Simulation summary

Task: estimate the GGA-PBEsol result for TaAlC2 [P63mc].
Answer: cell volume per atom 12.9 Å3/atom

Q: What does GGA-PBEsol give for CoIr2PtSi4 [Pm]?
A: The electronic density of states near the Fermi level (within about 0.2 eV) is 0.265 states/eV per atom.

Task: estimate the PET-OMAD-S (machine-learned potential) result for Na3N [P63/mmc] (remark: doubtful: the cell is unstable against strain in DFT).
Answer: VRH shear modulus G 8.82 GPa, Hill-averaged Young's modulus 24.20 GPa, C11 40.08 GPa, C12 35.97 GPa, C13 11.43 GPa and C33 85.35 GPa

Q: What does PET-OMat-S (machine-learned potential) give for Sn [Pmmn]?
A: The cell volume per atom is 27.9 Å3/atom.
Experimentally, Sn (I41/amd) has a volume of 27.05 Å³/atom (diffraction).

Q: What does GGA-PBEsol give for a two-dimensional (2D) nanosheet of InS (uniaxial strain ε_yy = -0.75%, y in-plane and ⊥ shortest lattice vector)?
A: The E_strain is 0.476 meV atom⁻¹ and the 2D uniaxial stress σ (positive in tension) is -0.437 N/m.

Task: estimate the GGA-PBE result for Cr2ZrTiN4 [Pmm2] (+1.5% uniaxial strain along [010], other dimensions held).
Answer: total magnetic moment per atom 0.55 Bohr magnetons per atom

Q: What does HSE06@PBE give for LiNO3 [R-3c]?
A: The calculated E_g is 5.23 eV.

Task: estimate the GGA-PBEsol result for MoTiS5 [Pmn21].
Answer: electronic density of states near the Fermi level (within about 0.4 eV) 0.444 states/eV per atom

Q: What does GFN1-xTB (tight binding) give for Al2Ga2SbPAs2 [C2]?
A: The cell volume per atom is 23.5 Å3/atom.

Q: What does rigid-ion Morse (force field) give for ordered Ge0.5Si0.5O2 [Cmmm] (under biaxial strain of +0.8% in the (001) plane)?
A: The lowest zone-centre optic mode frequency (negative when imaginary) is 199.3 1/cm.

Task: estimate the r2SCAN+rVV10 result for HfWS4 [I-4].
Answer: calculated E_g 0.00 eV

Q: What does PET-OMAD-S (machine-learned potential) give for ordered Hg0.5Zn0.5Te [P-4m2]?
A: The ΔH_f is -0.26 eV per atom.

Task: estimate the LAK result for TaLaO4 [P2/c] (remark: doubtful: it includes the strain energy of another functional's geometry).
Answer: ΔH_f -3.65 eV per atom

Q: What does GW (G₀W₀@PBEsol) give for AlBNP [P3m1] (under biaxial strain of -2% in the (0001) plane)?
A: The calculated minimum direct band gap is 2.327 eV.

Q: What does PET-OMat-S (machine-learned potential) give for hcp Ni?
A: The Debye temperature (elastic) is 442.1 K.
When Ni (Fm-3m) is measured, the Debye temperature is 450 K (calorimetric, low-temperature limit).

Q: What does PW91 give for PbGe [F-43m]?
A: The ΔH_f is 0.25 eV per atom.